Formula & Space group & experiment & Theory & Enthalpy of formation [eV atom⁻¹] \\
\hline
Rb$_2$PbCr$_2$O$_8$ & No. 166 & - & r2SCAN+rVV10 & -2.02 \\
Li2BaW2O8 & P-3 & - & r²SCAN & -2.59 \\
RbNaTe & No. 129 & - & r2SCAN+rVV10 & -1.21 \\
MnP-type palladium monosilicide & No. 62 & formation enthalpy -57.8 kJ/mol & r²SCAN & -0.51 \\
Pt3Al & I4/mcm & Pt3Al (P4/mbm): formation enthalpy -280 kJ/mol, or -0.7255 eV/atom (quoted from the de Boer 1988 and Pretorius 1991 compilations) & r²SCAN & -0.73 \\
LaCoSiH & P4/nmm & - & r2SCAN+rVV10 & -0.71 \\
LaNi$_2$ & No. 65 & LaNi2 (phase not stated): formation enthalpy -59.9 kJ/mol & r²SCAN & -0.26 \\
Rb2Ba2PI3 & R-3m & - & r2SCAN+rVV10 & -1.70 \\